Nb2CrCu (Fm-3m) was studied in PBEsol+SOC, where its calculated bandgap equals 0.00 eV. Within PET-OMAD-S (machine-learned potential), BaAg2Se2 (barium silver selenide) (I4/mmm) is found to have a compression modulus of 53 GPa. Within TPSSh, zircon (ZrSiO4) (ε_biax = +1% in the (110) plane) is found to have a calculated bandgap of 5.76 eV. Measurements on unstrained ZrSiO4 (I41/amd) find a band gap of 7.1 eV (estimate from synchrotron-excited luminescence spectra). Na2HgSnSe4 (sodium mercury tin selenide) (I-4) was studied in r2SCAN, where its static k value equals 11.0. AgCu intermetallic (R-3m) was studied in PBEsol (remark: without LO-TO splitting), where its highest-frequency Γ mode without LO–TO splitting equals 217 cm⁻¹. Within PBEsol, AgHg2AlTe4 (silver mercury aluminum telluride) (I-42m) (at 1.5 gigapascals) is found to have a calculated lowest direct band-gap energy E_dir of 0.192 eV. Within PBEsol, monoclinic BaBiO3 (C2/m) (-2% biaxial strain in the (001) plane) (remark: without LO-TO splitting) is found to have a highest-frequency Γ mode without LO–TO splitting of 499 cm⁻¹. As measured, unstrained BaBiO3 (breathing-distorted perovskite, C2/m) has a highest zone-centre phonon of 565 cm⁻¹ (Raman scattering). Within HSE06+D3, Al2SeSI2 (P-1) is found to have a theoretical density of 3.498 g/cm3, an average distance from each atom to its closest neighbor of 2.384 Å, a lattice parameter a of 7.772 Å, a unit cell dimension b of 7.696 Å, a c-axis length of 8.150 Å and an avg. 1NN shell distance (I site) of 2.465 Å. Within SevenNet-0 (machine-learned potential), WTa2VC3 (tungsten tantalum vanadium carbide) (R3m) is found to have a second-order elastic constant C44 of 86.25 GPa, a Voigt-Reuss-Hill Poisson ratio ν_VRH of 0.350, a longitudinal acoustic velocity (polycrystalline average) of 4.934 km s⁻¹, a transverse sound velocity v_t of the polycrystalline aggregate of 2.367 km s⁻¹ and an elastic Debye temperature θ_D of 349.1 K. AlBAs2 (P-4m2) ((001)-plane biaxial strain: +1.5%, cell clamped out of plane) was studied in PBEsol+D3(BJ), where its strain energy equals 5.293 meV/atom and its ⟨σ_∥⟩ (tension positive) equals 3.174 GPa. Within vdW-DF-C09, CH4 (I-43m) (at 0.5 GPa) (remark: without LO-TO splitting) is found to have a highest-frequency Γ mode without LO–TO splitting of 3033 cm⁻¹. Ba2CuAgCd2S5 (Cm) (ε_biax = +1.5% in the (001) plane) was studied in r2SCAN, where its wavenumber of the lowest-lying optical phonon at the Brillouin zone centre (negative if imaginary) equals 42.82 cm⁻¹.